{"compound": "Ge2V2Te5", "space_group": "P-3m1", "system": "P-3m1 ordered phase, 0% dissimilar pairs", "method": "rVV10", "highest spin magnetic moment among all atomic sites [μB]": 2.533, "energy difference ΔE with respect to the P-3m1 arrangement having 29% dissimilar-atom pairs [meV atom⁻¹]": 33.69}
{"compound": "AuSn3", "space_group": "P4/mmm", "method": "PBEsol", "volume [Å³ per atom]": 25.4}
{"compound": "rutile-type CaCl2", "method": "HSE06@PBE", "theoretical E_g (direct) [eV]": 6.995, "experiment": "CaCl2 (Pnnm): band gap = 10.5 eV (single crystal, XPS and quantum yield)"}
{"compound": "Mg2WGeO6", "space_group": "R3", "method": "revPBE", "theoretical E_g (direct) [eV]": 2.008}
{"compound": "CdMnTe2", "space_group": "Cm", "system": "+1.5% equibiaxial strain in (001)", "method": "LDA", "net magnetic moment μ [Bohr magnetons per atom]": 0.00}
{"compound": "Ba2ZrRuO6", "space_group": "Fm-3m", "system": "-2% equibiaxial strain in (001)", "method": "SevenNet-0 (machine-learned potential)", "volume [Å³ per atom]": 14.0}
{"compound": "CsCl-type ZnTi", "method": "PET-OMat-S (machine-learned potential)", "volume [Å³ per atom]": 15.6}
{"compound": "Pb5SeTe4", "space_group": "R-3m", "system": "-4.5% uniaxial strain along [11-20], other dimensions held", "method": "LAK", "remark": "doubtful", "hole eff. mass (directional harmonic avg.) [m₀]": 0.097}
{"compound": "Sr2NBr", "space_group": "R-3m", "method": "HSE06@PBE", "theoretical bandgap energy [eV]": 2.82}
{"compound": "ordered W0.25Mo0.75O3", "system": "2D sheet, strained +2% along both in-plane axes", "method": "LDA", "electron band mass [m₀]": 0.75}
{"compound": "Nb3Si", "space_group": "P42/n", "system": "constrained to the Zr3Si lattice", "method": "PBEsol", "theoretical bandgap energy [eV]": 0.00, "experiment": "unstrained Nb3Si (phase not stated): band gap = 0 eV (a metal, no gap)"}
{"compound": "ordered Mg0.75Cd0.25O", "space_group": "Pm-3m", "method": "LDA", "volume [Å³ per atom]": 10.4}
{"compound": "CaCu5-type YCo5", "system": "-1.5% biaxial strain in (0001), no Poisson relaxation", "method": "PBEsol", "net magnetic moment μ [Bohr magnetons per atom]": 1.11, "experiment": "unstrained YCo5 (P6/mmm): saturation moment per atom = 1.367 μB"}
{"compound": "LaLuAl2O6", "space_group": "P-3m1", "method": "PBE", "remark": "doubtful", "hole eff. mass (directional harmonic avg.) [m₀]": 1.764}
{"compound": "Li6CO", "space_group": "P-6m2", "method": "PBE", "volume [Å³ per atom]": 9.8}
{"compound": "AgAl", "space_group": "Pmmn", "system": "+2.4% biaxial strain in the (010) plane", "method": "r2SCAN", "electronic DOS g(E_F) [states/eV per atom]": 0.228}
{"compound": "ScIn2GaO6", "space_group": "R3", "method": "LDA", "incompressibility [GPa]": 195}
{"compound": "Au4InBi", "space_group": "P-6m2", "system": "at 8 GPa", "method": "PET-OMat-S (machine-learned potential)", "volume [Å³ per atom]": 19.8}
{"compound": "ordered In0.8Ga0.2P", "space_group": "Imm2", "system": "[001] axis strained uniaxially by +3%", "method": "PBE", "hole eff. mass (directional harmonic avg.) [m₀]": 0.080, "strain energy per atom [meV atom⁻¹]": 4.455, "σ_uniaxial (tensile > 0) [GPa]": 1.931}
{"compound": "ordered Mg0.25Zn0.75O", "space_group": "P3m1", "system": "[0001] axis strained uniaxially by -2%", "method": "PBE0@PBE", "theoretical bandgap energy [eV]": 3.78, "experiment": "Mg0.25Zn0.75O (alloy, wurtzite, P63mc): band gap = 3.8 eV (film, 300 K, optical absorption)"}
{"compound": "Co3Ni2Si10", "space_group": "C2/m", "system": "[010] axis strained uniaxially by -1.5%", "method": "PBE", "volume [Å³ per atom]": 12.9}
{"compound": "Ba2CuO2Cl", "space_group": "R-3m", "system": "-1% equibiaxial strain in (0001)", "method": "PBEsol", "theoretical bandgap energy [eV]": 2.34}
{"compound": "fluorite-type CoSi2", "space_group": "Fm-3m", "method": "PBEsol", "c44 [GPa]": 93.59, "experiment": "C44 = 84 GPa (single crystal, 298 K, ultrasonic)"}
{"compound": "Al2Cu", "space_group": "P4/mmm", "method": "LDA (VWN)", "remark": "doubtful", "average Fermi velocity [10⁵ m/s]": 9.966}
{"compound": "CoPtNi2", "space_group": "P2/m", "method": "LAK", "average DOS within approximately ±0.2 eV of the Fermi level [states/eV per atom]": 0.539, "average Fermi velocity [10⁵ m/s]": 4.321, "DOS spin polarization near E_F [%]": -48.17, "highest spin magnetic moment among all atomic sites [μB]": 2.039}
{"compound": "B2 IrAl", "space_group": "Pm-3m", "method": "RPBE", "remark": "doubtful", "average DOS within approximately ±0.2 eV of the Fermi level [states/eV per atom]": 0.261, "average Fermi velocity [10⁵ m/s]": 3.758}
{"compound": "TaNbS2Se2", "space_group": "P3m1", "method": "PBE+D3(BJ)", "density [g/cm³]": 6.844, "mean nearest-neighbour distance [Å]": 2.507, "unit-cell parameter a [Å]": 3.365, "cell parameter along the c axis [Å]": 12.27, "Nb-site bond length averaged over the 6 nearest neighbours [Å]": 2.529}
{"compound": "PbHgSeTe", "space_group": "P4/mmm", "method": "PBEsol", "unit-cell parameter a [Å]": 4.378, "cell parameter along the c axis [Å]": 5.902, "density [g/cm³]": 9.016, "mean nearest-neighbour distance [Å]": 2.951, "minimum first-shell distance around Hg [Å]": 2.951, "distance from mercury to the furthest atom in its first coordination sphere [Å]": 3.096}
{"compound": "SnGeO4", "space_group": "Cmmm", "system": "at 2.5 GPa", "method": "HSE06@PBE", "theoretical E_g (direct) [eV]": 2.946}
{"compound": "Y3ScIn2N6", "space_group": "Pmmm", "system": "+3% equibiaxial strain in (001)", "method": "HSE06", "theoretical bandgap energy [eV]": 1.06}
{"compound": "CuCrTiS4", "space_group": "Ima2", "method": "PBEsol", "formation energy [eV atom⁻¹]": -0.95}
{"compound": "Si5Ge4Sn", "space_group": "R3m", "method": "PBE", "unit-cell parameter a [Å]": 4.018, "cell parameter along the c axis [Å]": 49.48, "density [g/cm³]": 3.957, "mean nearest-neighbour distance [Å]": 2.430, "minimum first-shell distance around Si [Å]": 2.368, "distance from silicon to the furthest atom in its first coordination sphere [Å]": 2.448}